{"formula": "gray As", "sg": "R-3m", "xc": "PET-OMAD-S (machine-learned potential)", "cell volume per atom [Å³/atom]": 20.7, "observed": "volume = 21.53 Å³/atom (diffraction)"}
{"formula": "Cd2Ni3Co3C2", "sg": "P4mm, tetragonal", "case": "+1.5% biaxial strain in the (110) plane", "xc": "PET-OMat-S (machine-learned potential)", "cell volume per atom [Å³/atom]": 11.5}
{"formula": "BiSbSeTe2", "sg": "R3m, rhombohedral", "xc": "PBE+D3(BJ)", "cell volume per atom [Å³/atom]": 30.7}
{"formula": "LaBC", "sg": "I4mm, tetragonal", "xc": "LDA", "cell volume per atom [Å³/atom]": 17.5}
{"formula": "Ir5La", "sg": "P6/mmm, hexagonal", "xc": "revTPSS", "DOS near EF (about ±0.2 eV) [states/eV per atom]": 1.277}
{"formula": "ordered InP0.8As0.2", "sg": "Cm, monoclinic", "xc": "GFN1-xTB (tight binding)", "θD from elastic constants [K]": 245.1}
{"formula": "HgAs2O6", "sg": "P-31m, trigonal", "xc": "PET-OMat-S (machine-learned potential)", "lowest optical phonon frequency at Γ (imaginary shown as negative) [1/cm]": 94.63}
{"formula": "MgZn3O4", "sg": "Amm2", "xc": "GW (G0W0 from PBE)", "theoretical direct band gap [eV]": 2.785, "observed": "MgZn3O4 (alloy, P63mc): band gap = 3.83 eV (film, optical absorption)"}
{"formula": "tetragonal CsPb2Cl5", "sg": "I4/mcm", "case": "on the lattice of CsPb2Br5", "xc": "HSE06@PBE", "theoretical bandgap [eV]": 4.68, "observed": "unstrained CsPb2Cl5 (I4/mcm): optical gap = 4.46 eV (powder, diffuse reflectance onset)"}
{"formula": "sodium lanthanum titanate", "sg": "P4/mmm, tetragonal", "xc": "optB88-vdW", "remark": "doubtful", "mh* (harmonic average over directions) [mₑ]": 1.411}
{"formula": "Ta2WRu9", "sg": "P4/mmm", "case": "-0.5% biaxial strain in the (001) plane", "xc": "SevenNet-0 (machine-learned potential)", "cell volume per atom [Å³/atom]": 14.8}
{"formula": "GeBi4Te7", "sg": "P-3m1, trigonal", "xc": "rev-vdW-DF2", "cell volume per atom [Å³/atom]": 33.4}
{"formula": "SbGaP2", "sg": "P3m1, trigonal", "xc": "PBE", "remark": "doubtful: the cell is unstable against strain in DFT", "elastic stiffness coefficient c11 [GPa]": 103.1, "elastic stiffness coefficient c12 [GPa]": 31.04, "elastic stiffness coefficient c13 [GPa]": 8.81, "elastic stiffness coefficient c33 [GPa]": 19.80, "elastic stiffness coefficient c44 [GPa]": -7.01}
{"formula": "VTaCSi", "sg": "R3m, rhombohedral", "xc": "PET-OMAD-S (machine-learned potential)", "elastic stiffness coefficient c11 [GPa]": 270.5, "elastic stiffness coefficient c12 [GPa]": 137.3, "elastic stiffness coefficient c13 [GPa]": 157.6, "elastic stiffness coefficient c33 [GPa]": 340.4, "elastic stiffness coefficient c44 [GPa]": -16.62}
{"formula": "Ba10InAl10Sb", "sg": "Pmm2", "xc": "PBE", "theoretical bandgap [eV]": 0.00}
{"formula": "cobalt dichloride", "case": "freestanding sheet", "xc": "PBEsol", "maximum local spin moment [μ_B]": 2.471}
{"formula": "ordered Zr0.5Ti0.5O2", "sg": "Cm, monoclinic", "case": "-1.6% uniaxial strain along [010]", "xc": "PBEsol", "remark": "doubtful", "conduction-band effective mass [mₑ]": 3.79}
{"formula": "Pb3Zr2O7", "sg": "I4/mmm", "case": "on the lattice of Ba3Zr2O7", "xc": "PBEsol", "mean nearest-neighbour (NN) spacing [angstrom]": 2.240, "average distance from the Pb site to the atoms in its nearest-neighbour shell [angstrom]": 2.921}
{"formula": "ordered Cd0.5Zn0.5O", "sg": "P-4m2, tetragonal", "xc": "PBEsol", "remark": "doubtful: it includes the strain energy of another functional's geometry", "formation energy per atom [eV atom⁻¹]": -1.19}
{"formula": "Sn2Au", "sg": "I4/mmm, tetragonal", "case": "-3.6% biaxial strain in the (001) plane", "xc": "PBEsol", "unit-cell edge length a [angstrom]": 3.146, "unit-cell parameter c [angstrom]": 13.54, "ρ [g/cc]": 10.77, "mean nearest-neighbour (NN) spacing [angstrom]": 2.989, "shortest Au–X distance (X in the first shell) [angstrom]": 2.989, "longest Au bond length in the first coordination shell [angstrom]": 3.146, "observed": "unstrained Sn2Au (ε, orthorhombic, Pbca): density = 10.07 g/cm³"}
{"formula": "Pb2AsVO6", "sg": "P4/mmm, tetragonal", "xc": "r2SCAN", "total density of states (TDOS) at EF [states/eV per atom]": 0.191, "spin polarization near the Fermi level [%]": 73.15, "maximum local spin moment [μ_B]": 1.014}
{"formula": "CsCl-type ruthenium aluminide", "xc": "LDA", "DOS near EF (about ±0.2 eV) [states/eV per atom]": 0.765, "average Fermi velocity [10⁵ m/s]": 5.735}
{"formula": "Sn5MgO6", "sg": "P4mm, tetragonal", "case": "-0.75% biaxial strain in the (001) plane", "xc": "PBE+D3(BJ)", "energy relative to the unstrained structure [meV atom⁻¹]": 1.160, "⟨σ∥⟩ (tension positive) [GPa]": -1.293}
{"formula": "ordered Mg0.75Zn0.25O", "sg": "R-3m, rhombohedral", "case": "-1% uniaxial strain along [11-20]", "xc": "r2SCAN", "energy relative to the unstrained structure [meV atom⁻¹]": 0.883, "axial stress under uniaxial loading (tensile positive) [GPa]": -3.044}
{"formula": "Rh3W", "sg": "P63/mmc, hexagonal", "xc": "PBE", "DOS near EF (about ±0.2 eV) [states/eV per atom]": 0.743}
{"formula": "W3SnSe5Te3", "sg": "Pm", "xc": "vdW-DF2", "DOS near EF (about ±0.4 eV) [states/eV per atom]": 0.279}
{"formula": "antiperovskite Co3SnC", "sg": "Pm-3m", "case": "spins ferromagnetic", "xc": "PBEsol", "unit-cell edge length a [angstrom]": 3.800, "ρ [g/cc]": 9.309, "mean nearest-neighbour (NN) spacing [angstrom]": 2.057, "observed": "Co3SnC (Pm-3m): a = 3.805 Å"}
{"formula": "Pd2CaAs2", "sg": "I4/mmm, tetragonal", "xc": "PBEsol", "remark": "without LO-TO splitting", "highest Γ-point phonon frequency [1/cm]": 249}
{"formula": "Fe3Co", "sg": "P4/mmm, tetragonal", "case": "-1.5% biaxial strain in the (001) plane", "xc": "MACE-MPA-0 (machine-learned potential)", "cell volume per atom [Å³/atom]": 11.6}
{"formula": "cupric sulfide", "sg": "P42/mmc, tetragonal", "case": "+3% biaxial strain in the (001) plane", "xc": "SCAN", "theoretical bandgap [eV]": 0.00}
{"formula": "Ga2BiLaO6", "sg": "I-42m, tetragonal", "xc": "optB88-vdW", "theoretical direct band gap [eV]": 2.629}
{"formula": "CuAl", "sg": "Pm-3m", "xc": "PBE+D3(BJ)+SOC", "theoretical bandgap [eV]": 0.00, "observed": "CuAl (C2/m): band gap = 0 eV (metallic, no gap)"}